Computed values

Task: estimate the DFT-r2SCAN result for Li2GeSe3 in Cmc21.
Answer: theoretical band gap 2.02 eV

Task: estimate the DFT-r2SCAN result for CuAl2-type Ta2Ni in I4/mcm.
Answer: resistivity at 300 K 39.8 μΩ cm

Q: What does DFT-r2SCAN give for Sc3Te2S2 in R-3m?
A: The formation energy is -1.72 eV per atom.

Task: estimate the DFT-r2SCAN result for a (150)-oriented surface of CrB-type tungsten monoboride.
Answer: surface energy 2.79 J/m²

Q: What does DFT-r2SCAN give for InY3O6 in R-3?
A: The lattice thermal conductivity along a at 300 K by the Boltzmann equation in r2SCAN is 12.54 W/(m K), the lattice thermal conductivity along b at 300 K by the Boltzmann equation in r2SCAN is 12.54 W/(m K), the lattice thermal conductivity along c at 300 K by the Boltzmann equation in r2SCAN is 11.77 W/(m K), the free path beyond which half of the heat is carried at 300 K by the Boltzmann equation in r2SCAN is 98.6 nm, the mean lattice thermal conductivity with one isotope of each element at 300 K by the Boltzmann equation in r2SCAN is 12.29 W/(m K) and the share of the heat-carrying phonons' scattering that is by four-phonon collisions at 300 K by the Boltzmann equation in r2SCAN is 2.6 %.

Q: What does DFT-HSE06 give for EuGd2S4 in I-42d (remark: without scattering by spins, k-mesh untested)?
A: The lattice thermal conductivity along a at 300 K by the Boltzmann equation in HSE06 is 1.51 W/(m K), the lattice thermal conductivity along b at 300 K by the Boltzmann equation in HSE06 is 1.51 W/(m K), the lattice thermal conductivity along c at 300 K by the Boltzmann equation in HSE06 is 1.36 W/(m K), the mean lattice thermal conductivity with one isotope of each element at 300 K by the Boltzmann equation in HSE06 is 1.46 W/(m K) and the lattice thermal conductivity in its best direction at 300 K by the Boltzmann equation in HSE06 is 1.51 W/(m K).

Q: What does DFT-r2SCAN give for TiMnCa2O6 in P21/c?
A: The largest atomic moment is 2.44 μB, the magnetisation is 0.00 T and the lead of parallel spins over the best other order is -17 meV per magnetic atom.

Q: What does DFT-HSE06 give for KSbS2 in C2/c?
A: The theoretical least direct gap is 2.25 eV.
Experiment gives KSbS2 (C2/c) a band gap of 1.67 eV (polycrystal, 300 K, database entry flagged as not calculated).